Task: estimate the GGA-PBEsol result for YAuGe (space group P6<sub>3</sub>mc).
Answer: calculated band gap E<sub>g</sub> 0.0 eV
As measured, it has a band gap of 0 eV (a metal, no gap).

Q: What does GGA-PBE give for a (101) slab of Bi<sub>2</sub>O<sub>2</sub>Te (space group I4/mmm) (3.8 Å thick)?
A: The calculated band gap E<sub>g</sub> is 0.9 eV.

Task: estimate the HSE06@PBE result for BC<sub>2</sub>N (space group P222<sub>1</sub>).
Answer: calculated band gap E<sub>g</sub> 3.4 eV
Experiment gives BC2N (phase not stated) a band gap of 2.0 eV.

Q: What does revPBE+D3 give for a sheet of β-InSe (space group P63/mmc) (3 layers)?
A: The calculated band gap E<sub>g</sub> is 0.9 eV.
Measurements on InSe (P63/mmc) find a band gap of 1.34 eV (as the energy of the lowest free exciton, at 17 K, by optical absorption, on a single crystal).

Q: What does r2SCAN meta-GGA give for Ru<sub>2</sub>N (space group R-3m)?
A: The calculated band gap E<sub>g</sub> is 0.0 eV.

Q: What does DFT-LDA give for a (11-20) slab of InGaNSb (space group R3m) (5.8 Å thick)?
A: The calculated band gap E<sub>g</sub> is 0.0 eV.

Task: estimate the GGA-PBE result for a (010) slab of Pt<sub>2</sub>GeCO<sub>2</sub> (space group Pc) (16.2 Å thick).
Answer: calculated band gap E<sub>g</sub> 0.0 eV

Task: estimate the GLLB-SC result for CuTe<sub>2</sub>Cl (space group P2<sub>1</sub>/c).
Answer: calculated band gap E<sub>g</sub> 1.2 eV
Measurements on it find an optical gap of 1.2 eV (single crystal, 298 K, spectral reflectance).

Task: estimate the WC result for A-type Sc<sub>2</sub>O<sub>3</sub>.
Answer: calculated band gap E<sub>g</sub> 3.4 eV
Experiment gives Sc2O3 (Ia-3) a band gap of 6.0 eV (approximate).

Q: What does HSE06@PBE give for RbAlGeO4 (space group P63)?
A: The calculated band gap E<sub>g</sub> is 5.5 eV.

Task: estimate the HSE06@PBE result for Mg<sub>2</sub>SiGeO<sub>6</sub> (space group Cm).
Answer: calculated band gap E<sub>g</sub> 5.0 eV

Q: What does HSE06@PBE give for a sheet of Mo2SSe2Te (space group P21/m) (2 layers)?
A: The calculated band gap E<sub>g</sub> is 1.8 eV.

Task: estimate the WC result for a (100) slab of Pb<sub>2</sub>SSe (space group P4/nmm) (8.5 Å thick).
Answer: calculated band gap E<sub>g</sub> 1.1 eV
As measured, bulk PbS0.5Se0.5 (alloy, Fm-3m) has a band gap of 0.33 eV (300 K).

Q: What does revPBE+D3(BJ) give for a (010) slab of ZnBi (space group Pbca) (7.9 Å thick)?
A: The calculated band gap E<sub>g</sub> is 0.2 eV.

Q: What does HSE06@PBE give for a (100) slab of In<sub>2</sub>GaP<sub>3</sub> (space group I-4m2) (8.2 Å thick)?
A: The calculated band gap E<sub>g</sub> is 1.9 eV.

Q: What does r2SCAN meta-GGA give for a (010) slab of ScNb<sub>2</sub>VB<sub>4</sub> (space group Amm2) (6.6 Å thick)?
A: The calculated band gap E<sub>g</sub> is 0.0 eV.

Q: What does HSE03 give for Ge3SSeTe (space group #156)?
A: The calculated band gap E<sub>g</sub> is 0.6 eV.

Q: What does r2SCAN+rVV10 give for YRu<sub>2</sub>Si<sub>2</sub> (space group I4/mmm)?
A: The calculated band gap E<sub>g</sub> is 0.0 eV.

Q: What does r2SCAN meta-GGA give for a (100) surface slab of LaCoSi (~8 Å thick, indexed on the ordered crystal's axes, outermost Si replaced by Sn)?
A: The calculated band gap E<sub>g</sub> is 0.0 eV.

Q: What does HSE06@PBE give for MgCd<sub>4</sub>ZnSeS<sub>5</sub> (space group Pm)?
A: The calculated band gap E<sub>g</sub> is 2.4 eV.

Q: What does GGA-PBEsol give for Ti<sub>2</sub>NbRu<sub>3</sub> (space group Cmmm)?
A: The calculated band gap E<sub>g</sub> is 0.0 eV.

Task: estimate the PBE+D3(BJ) result for a (001) slab of Mg<sub>2</sub>ZnO<sub>3</sub> (space group Immm) (13.6 Å thick).
Answer: calculated band gap E<sub>g</sub> 1.4 eV

Q: What does DFT-LDA give for rutile TiO<sub>2</sub> (space group P4<sub>2</sub>/mnm)?
A: The calculated band gap E<sub>g</sub> is 1.9 eV.
Experimentally, TiO2 (P42/mnm) has a band gap of 3.0 eV (rutile, bulk).

Task: estimate the r2SCAN meta-GGA result for CoPtNi (space group I4mm).
Answer: calculated band gap E<sub>g</sub> 0.0 eV

Q: What does r2SCAN meta-GGA give for a freestanding sheet of Hf<sub>2</sub>ZrSe<sub>2</sub>S<sub>4</sub>?
A: The calculated band gap E<sub>g</sub> is 1.1 eV.

Task: estimate the DFT-LDA result for a freestanding sheet of W<sub>2</sub>Se<sub>3</sub>S (space group Cm) (2 layers thick).
Answer: calculated band gap E<sub>g</sub> 1.2 eV

Task: estimate the HSE06 hybrid DFT result for a freestanding sheet of HfPtSSe<sub>3</sub> (space group Pm) (layer count 1).
Answer: calculated band gap E<sub>g</sub> 1.2 eV

Q: What does HSE06 hybrid DFT give for NaYbS<sub>2</sub> (space group R-3m) (remark: 4f levels left out)?
A: The calculated band gap E<sub>g</sub> is 3.3 eV.
As measured, it has an optical gap of 2.7 eV (roughly, at an unstated temperature, by optical absorption).

Task: estimate the r2SCANh result for SnGeSi<sub>4</sub>O<sub>12</sub> (space group C2).
Answer: calculated band gap E<sub>g</sub> 5.2 eV

Task: estimate the HSE06@PBE result for CdSnO<sub>3</sub> (space group C2/m).
Answer: calculated band gap E<sub>g</sub> 2.1 eV
Experiment gives CdSnO3 (Pnma) a band gap of 3.0 eV (powder).

Q: What does r2SCAN meta-GGA give for HfTiO<sub>4</sub> (space group I4<sub>1</sub>/a)?
A: The calculated band gap E<sub>g</sub> is 3.6 eV.
When HfTiO4 (orthorhombic, Pbcn) is measured, the optical gap is 3.42 eV (film, annealed, indirect allowed transition, XPS Hf:Ti 0.38:0.62, optical absorption).

Task: estimate the HSE06@PBE result for MgCdS2 (space group P3m1).
Answer: calculated band gap E<sub>g</sub> 2.9 eV